Computed values

Mg1 P2 Si1 in Pna21
functional: r2SCAN+D4
reciprocal of the direction-averaged inverse hole effective mass: 0.475 m_0

ZrTiSi2 in P-6m2
functional: PET-OMAD-S (machine-learned potential)
remark: without LO-TO splitting
top zone-centre optical mode: 404 cm^-1

Al3 N1 P2 in Cmc21
functional: SCAN
remark: doubtful: it includes the strain energy of another functional's geometry
E_form: -0.9 eV per atom

O5 Ta1 V1 in I4mm
functional: CHGNet 0.3.0 (machine-learned potential)
atomic volume: 18 Å³/atom
observed: O5 Ta1 V1 (Pnma): volume 16.19 Å³/atom (diffraction)

rutile TiO2 in P42/mnm
functional: GGA-PBEsol
bulk modulus K: 228 GPa
observed: bulk modulus 213 GPa (Hill average of measured elastic constants)

Al4 As1 N1 P2 in Pmm2, at 1.5 GPa
functional: GGA-PBE
electronic density of states near the Fermi level (within about 0.2 eV): 0.029 states/eV per atom

O6 Pb2 Ti1 Zr1 in P4/mmm
functional: GGA-PBEsol
remark: doubtful: it includes the strain energy of another functional's geometry
E_form: -2.4 eV per atom

Ge1 Si1 in Ama2, uniaxial strain ε = -1.6% along [100]
functional: DFT-LDA
theoretical direct gap E_g,dir: 0.299 eV

Al1 Ga2 N6 Sc3 in Cm, at 8 GPa
functional: HSEsol
theoretical band gap E_g: 3.2 eV

In2 S1 Te2, 2D sheet
functional: r²SCAN
electronic density of states near the Fermi level (within about 0.2 eV): 0.258 states/eV per atom

B1 InN
functional: DFT-LDA
cell parameter a: 4.613 Å
mass density: 8.719 g cm⁻³
mean nearest-neighbour distance: 2.306 Å
observed: InN (P63mc): density 6.88 g/cm³

Ag1 Au1 Pd2 in Cmmm
functional: PET-OMat-S (machine-learned potential)
lowest zone-center optical phonon frequency (negative if imaginary): -42.79 cm^-1

Cu2 Li1 Na1 Se2 in Immm
functional: PBE0
theoretical band gap E_g: 2.6 eV

Ni, biaxial ε_∥ = +1.5%, (001) plane
functional: SevenNet-0 (machine-learned potential)
strain energy: 3.222 meV/atom
mean biaxial stress (tension positive): 3.031 GPa

As3 Ga4 In4 P5 in Cm, ordered, space group Cm, 58% unlike pairs
functional: r²SCAN
remark: doubtful: it includes the strain energy of another functional's geometry
total energy with respect to the Cm configuration with 50% unlike-atom pairs: -0.833 meV/atom

Ge3 O8 Si1 in C2
functional: PBE0
theoretical band gap E_g: 6.5 eV